DFT results

Task: estimate the r2SCAN meta-GGA result for Gd2PuO6 (Immm).
Answer: closest Pu–O contact distance 2.13 Å and closest Gd–O contact distance 2.32 Å

Q: What does r2SCAN meta-GGA give for Pd2MgY (P4/mmm, tetragonal)?
A: The closest Mg–Pd contact distance is 2.81 Å and the closest Y–Pd contact distance is 2.99 Å.

Q: What does r2SCAN+rVV10 give for TaRbCl6 (R-3m, rhombohedral)?
A: The rubidium 4p occupation number per atom is 6.0, the rubidium 4p band centre (filled states only, valence band top at zero) is -8.97 eV, the tantalum 5d occupation number per atom is 3.2, the chlorine 3p occupation number per atom is 5.4 and the chlorine 3p band centre (filled states only, valence band top at zero) is -1.89 eV.

Task: estimate the r2SCAN meta-GGA result for ScGdGe2O7 (C2, monoclinic).
Answer: bulk modulus divided by modulus of rigidity 3.02, longitudinal sound velocity 6.02 km/s, sound velocity vT (shear mode) 2.88 km/s, average sound velocity 3.24 km/s, Debye temp. 408 K and theoretical minimum κL 1.2 W/m-K

Task: estimate the r2SCAN meta-GGA result for GaBiSrO5 (C2/c, monoclinic).
Answer: E above hull 10 meV atom⁻¹, atomisation energy per atom 4.57 eV/atom, mass per unit volume 6.41 g/cm³ and DFT+SOC formation energy -1.871 eV/atom

Q: What does r2SCAN meta-GGA give for Al2ScSi (I4/mmm, tetragonal)?
A: The Im ε_inter at ħω = 0.5 eV is 37, the Im ε_inter at ħω = 0.75 eV is 29, the Im ε_inter at ħω = 1 eV is 32, the Im ε_inter at ħω = 1.25 eV is 29, the Im ε_inter at ħω = 1.5 eV is 33 and the Im ε_inter at ħω = 2 eV is 29.

Q: What does r2SCAN meta-GGA give for Sc4AsSe2 (Cmcm)?
A: The (ρλ)_max (worst transport axis) is 33.9 ×10⁻¹⁶ Ω m².

Q: What does r2SCAN+rVV10 give for orthorhombic copper metagermanate?
A: The stiffness matrix element C44 is 33.9 GPa, the stiffness matrix element C55 is 28.6 GPa and the stiffness matrix element C66 is 37.9 GPa.

Q: What does r2SCAN meta-GGA give for zinc tin trioxide (Pnma, orthorhombic)?
A: The me* is 0.22 m0.

Q: What does r2SCAN+rVV10 give for C7H7CoNO6 (C2/c, monoclinic)?
A: The volume per atom is 9.2 A^3/atom.
Experimentally, C7H7CoNO6 (C2/c) has a volume of 9.58 Å³/atom (293 K, diffraction).

Task: estimate the r2SCAN+rVV10 result for C26H34I2N6Ni (P-1, triclinic).
Answer: me* 9.20 m0

Q: What does r2SCAN meta-GGA give for Hf2Pd9Cu (P4/mmm)?
A: The average partial charge on hafnium by Bader partitioning is 1.85 e, the average partial charge on palladium by Bader partitioning is -0.44 e and the average partial charge on copper by Bader partitioning is 0.26 e.